Simulation summary

| formula | space group | case | functional | remark | result | measured |
|---|---|---|---|---|---|---|
| Hg2Zn2SeSTe2 | P3m1 | under uniaxial strain of +3% in the [0001] direction | B3LYP | - | calculated E_gap 0.82 eV | - |
| anatase HfO2 | - | - | optB88-vdW | - | V/N 14.2 Å³/atom | HfO2 (P21/c): volume = 11.53 Å³/atom (diffraction) |
| Fe7W | Im-3m | +2.25% shear strain between [110] and [001] | WC | - | electronic DOS in a window of about ±0.2 eV centered on the Fermi energy 0.603 states/eV per atom; spin polarization near the Fermi level 8.22 %; highest spin moment of any atom 2.411 μ_B | - |
| rock-salt TaC | Fm-3m | - | PBE | - | V/N 11.2 Å³/atom | volume = 11.04 Å³/atom (diffraction) |
| BaSrScTaO6 | P4/nmm | - | PW91 | - | conduction-band effective mass 0.54 m_0 | - |
| WMoTe4 (tungsten molybdenum telluride) | - | free-standing 2D crystal, biaxially strained in plane by -1.6% | r²SCAN | without LO-TO splitting | highest-frequency Γ mode without LO–TO splitting 288 cm^-1 | - |
| GeSiS4 | I-4 | uniaxial [001] strain of +3%, laterally clamped | PBE | without LO-TO splitting | highest-frequency Γ mode without LO–TO splitting 499 cm^-1 | - |
| NbSSe | - | free-standing 2D crystal, in-plane uniaxial ε = +0.75%, ⊥ shortest lattice translation | PET-MAD-S 1.6 (machine-learned potential) | - | total energy per atom referenced to zero strain 0.370 meV per atom; uniaxial membrane stress (negative in compression) 0.450 N/m | - |
| SiO2 | Imma | -0.8% equibiaxial strain in (100) | r²SCAN | - | V/N 18.3 Å³/atom | unstrained SiO2 (P3121): volume = 12.62 Å³/atom (diffraction) |
| B2AlAs3 | Imm2 | - | PBE | - | V/N 16.8 Å³/atom | - |
| moncheite (PtTe2) | - | -1.5% equibiaxial strain in (10-10) | PBEsol | - | calculated E_gap 0.00 eV | PtTe2 (layered 1T, P-3m1): band gap = 0.5 eV (monolayer, scanning tunneling spectroscopy) |
| CdZnTe2 (cadmium zinc telluride) | P-4m2 | -2% equibiaxial strain in (001) | SevenNet-0 (machine-learned potential) | - | total energy per atom referenced to zero strain 2.755 meV per atom; mean in-plane stress σ_∥ (positive = tensile) -0.718 GPa | - |